Simulation summary

Within GFN1-xTB (tight binding), pyrite-type ruthenium oxide is found to have a volume of 9.7 Å³/atom. When RuO2 (P42/mnm) is measured, the volume is 10.46 Å³/atom (diffraction).
Within MACE-MPA-0 (machine-learned potential), GeTi3O8 in C2/m is found to have a volume of 10.4 Å³/atom.
SiGe9 in Imm2 was studied in DFT (LDA), where its volume equals 22.5 Å³/atom.
Ca2SeTe in R-3m ((10-10) in-plane biaxial strain of -3%) was studied in DFT-PBE, where its volume equals 28.4 Å³/atom.
Mg2LiPd3In2 in P-4m2 was studied in DFT-PBE, where its volume equals 17.2 Å³/atom.
Gd2Mg3Ca3 in R-3m ((0001) in-plane biaxial strain of +2.4%) was studied in DFT-PBEsol, where its volume equals 32.3 Å³/atom.
cubic perovskite yttrium monoaluminate in Pm-3m (under an applied pressure of 10 GPa) was studied in DFT-r2SCAN, where its volume equals 9.6 Å³/atom. Experimentally, YAlO3 (P63/mmc) at ambient pressure has a volume of 12.34 Å³/atom (diffraction).
TiSiO4 (titanium orthosilicate) in Pmn2_1 was studied in rigid-ion Morse (force field), where its volume equals 9.4 Å³/atom.
In4P3N in P-43m was studied in rVV10, where its volume equals 23.8 Å³/atom.
Within DFT (LDA), Mg3As2 in Pn-3m (+1.6% biaxial strain in the (001) plane) is found to have a volume of 23.2 Å³/atom. In experiments on unstrained Mg3As2 (Pn-3m), the volume is 22.70 Å³/atom (diffraction).
HfW2TiO8 in Pmmm (-1.6% biaxial strain in the (010) plane) was studied in PET-OMat-S (machine-learned potential) (remark: doubtful: it relaxed to a cell whose proportions differ from the given one's by over 8%), where its volume equals 11.8 Å³/atom.
BiCuSe2 in R-3m was studied in DFT-r2SCAN, where its volume equals 22.4 Å³/atom.
Within vdW-DF-cx, Al2NP in R3m ((0001) in-plane biaxial strain of +2.4%) is found to have a volume of 15.9 Å³/atom.
Within DFT-PBE, GaAs (gallium monoarsenide) (uniaxial strain ∥ [111]: +2%) is found to have a volume of 24.3 Å³/atom. As measured, unstrained GaAs (F-43m) has a volume of 22.59 Å³/atom (diffraction).
Within DFT-r2SCAN, VW in Cmmm is found to have a volume of 14.7 Å³/atom.
Within AM05, Na6CSe in R-3m is found to have a volume of 26.9 Å³/atom.